DFT results

crystal  space group  system  measured  method  remark  result
(112̄0) F1 H2 La1 surface  P6/mmm, No. 191  4.1 Å thin film  -  PBE+D3(BJ)  doubtful: it includes the strain energy of another functional's geometry  surface energy 0.57 J/m2
KF (potassium fluoride)  Fm3̄m, No. 225  (110)-oriented surface, 9.4 Å thin film  -  r2SCAN+D3(BJ)-ATM  -  surface energy 0.55 J/m2
tetragonal zirconium oxide sulfide  -  neutral lithium interstitial, supercell size: 24 atoms, reference: pure elements  -  DFT (PBE)  -  defect formation energy 1.58 eV
ordered SnS₁.₂₅Se₀.₇₅  P3m1, No. 156  substitutional aluminum on the tin site (site 2 of 4), substituted fraction x = 1/12  -  PET-MAD-S 1.6+D3(BJ) (machine-learned potential)  -  substitution energy -0.70 eV
rhodium silicide (Rh₃Si₂)  P3̄m1, No. 164  -  -  DFT (r2SCAN)  -  lattice constant a 3.966 Å; lattice constant c 5.060 Å
OsO₂ (osmium(IV) oxide)  P4₂/mnm, No. 136  (001)-oriented surface, 6.4 Å thin film  -  DFT (PBEsol)  -  surface energy 2.34 J/m2
ordered In₀.₂₅Ga₀.₇₅P  P3m1, No. 156  -  -  DFT (PBE)  -  volume 22.2 Å³/atom
Al4SnO8  C2/m  -  -  PBE+D3  -  calculated widest gap near the Fermi level 3.598 eV; calculated gap between filled and empty levels 3.598 eV
(100) La1 Nb1 O8 Si2 surface  I4̄m2, No. 119  10.3 Å thin film  -  HSEsol  -  ionization energy 8.11 eV
orthorhombic zinc germanium dinitride  -  -  a = 5.45 Å (powder, neutron diffraction, on the paper's own axes)  DFT (PBE)  -  lattice constant a 5.507 Å; lattice constant b 6.490 Å; lattice constant c 5.246 Å; density 5.882 g/cm³; mean distance to the nearest neighbour 1.919 Å; shortest distance between two atoms 1.873 Å
(010) ordered Ga₀.₅Al₀.₅As₀.₅P₀.₅ surface  Cm, No. 8  5.9 Å thin film  -  DFT (PBEsol)  -  surface energy 0.89 J/m2
intermetallic TaRuCoAl  P4mm, No. 99  substitutional gold on the ruthenium site, substituted fraction x = 1/8  -  DFT (PBEsol)  -  lattice constant a 3.060 Å; lattice constant c 5.878 Å; mean distance from the doped site to its 14 nearest neighbours 2.866 Å; change in volume per atom 0.918 %
Cd2SeTe  R3m  (11-20) surface, 4.5 Å film  -  MACE-MPA-0+D3(BJ) (machine-learned potential)  -  surface energy 0.33 J/m2
(110) ordered Ta₀.₅Nb₀.₅C surface  P4/mmm, No. 123  4.5 Å thin film  -  DFT (PBEsol)  -  work function 3.43 eV
(112̄0) ordered Cd₀.₅Hg₀.₅S₀.₅Te₀.₅ surface  R3m, No. 160  4.4 Å thin film  -  PBE+D3  -  electron affinity 3.68 eV
ordered CdS₀.₅Se₀.₅  P3m1, No. 156  substitutional copper on the cadmium site (next to 1 S and 3 Se), substituted fraction x = 1/18  -  r2SCAN0  doubtful  calculated widest gap near the Fermi level 1.630 eV
(010) ordered YSc₁.₅Al₀.₅N₃ surface  C2/m, No. 12  9.7 Å thin film  -  B3LYP  -  electron affinity 1.44 eV
MnP-type NiSi  Pnma  neutral Ni vacancy, 32-atom cell  -  DFT (PBE)  -  density of states within about 0.4 eV of the Fermi level 0.300 states/eV per atom
RbKGeF6  P3m1  (11-20) surface, 5.9 Å film  -  DFT (PBE)  -  ionization energy 7.51 eV
Sb2 Se2 Te1  R3m, No. 160  isolated sheet, 2 monolayers  -  DFT (LDA)  doubtful  ionization energy 4.82 eV
B1 Ca1 Ge1 P1  -  (100)-oriented slab, roughly 8 angstroms thick, using the ordered phase's crystallographic axes, outermost germanium atoms replaced by zirconium  -  HSEsol  -  electron affinity 3.05 eV
ordered Mg₀.₅Cd₀.₅In₂O₄  F4̄3m, No. 216  substitutional hydrogen on the oxygen site (next to 1 Cd and 3 In), 12.5% H substitution  -  DFT (PBEsol)  -  lattice constant a 9.142 Å; mean distance from the doped site to its 4 nearest neighbours 2.250 Å; change in volume per atom 1.757 %
intermetallic CoNi₃Al₄  R3̄m, No. 166  substitutional manganese on the cobalt site, substituted fraction x = 1/4  -  DFT (PBEsol)  -  density of states within about 0.4 eV of the Fermi level 0.546 states/eV per atom
Fe2Ni4LiZnAl4  Pm  -  -  DFT (PBEsol)  -  density of states within about 0.4 eV of the Fermi level 0.647 states/eV per atom; spin polarisation near the Fermi level -18.95 %; largest spin moment on one atom 1.365 μB